Calculated properties

## ZnGaIO6 in P42nm, #102, atoms: as cut
G0W0 from r2SCAN results
computed Eg (G0W0): 2.89 eV

## Na2Si4O9 (sodium tetrasilicate) in Ccc2, #37
G0W0 from r2SCAN results
computed Eg (G0W0): 8.56 eV

## ordered Ga0.5Al1.5O3 in Pna21, #33
G0W0 from r2SCAN results
computed Eg (G0W0): 7.21 eV
measured: Ga0.5Al1.5O3 (alloy, R-3c): band gap = 7.88 eV (film, XPS energy-loss onset)

## Ba3AlO3NH2 in Cmce
G0W0 from r2SCAN results
computed Eg (G0W0): 5.17 eV